Calculated properties

AgCdCsH4 (space group F-43m, #216)
functional: AFQMC on cohesion (with the RPA's size correction)
AFQMC cohesive energy: 2.01 eV atom⁻¹
relative correlation contribution to the cohesive energy: 37 %

AsB2 (space group C2/m, #12)
functional: r²SCAN
magnetic moment per atom: 0.00 μB/atom

TlScTe2 (space group R-3m)
functional: HSE
theoretical band gap: 0.51 eV

SrCaFe4As4 (space group Cmmm)
functional: r²SCAN
E_f: -0.61 eV atom⁻¹

hexagonal ε-niobium mononitride
functional: GGA-PBE
cell volume per atom: 10.8 Å³ per atom
experiment: NbN (Fm-3m): volume = 10.52 Å³/atom (diffraction)

CK4O4 (space group C2/m, #12)
functional: r²SCAN
magnetic moment per atom: 0.00 μB/atom

CrOsO4 (space group P2/c)
functional: r²SCAN
maximum on-site magnetic moment: 2.23 μB
saturation magnetization: 0.00 T

As2CdLaLi (space group P-3m1, #164)
functional: r²SCAN
cell volume per atom: 24.1 Å³ per atom

Fe2Na4O5 (space group C2/m, #12)
functional: r²SCAN
cell volume per atom: 13.8 Å³ per atom
experiment: Fe2Na4O5 (P21/c): volume = 13.62 Å³/atom (diffraction)

CrNa2Se4Si (space group Pc, #7)
functional: GGA-PBE
magnetic moment per atom: 0.00 μB/atom

Hg2O12Ti5 (space group C2, #5)
functional: GGA-PBE
magnetic moment per atom: 0.00 μB/atom

F6FeOV (space group Ima2, #46)
functional: r2SCAN+U
magnetic moment per atom: 0.00 μB/atom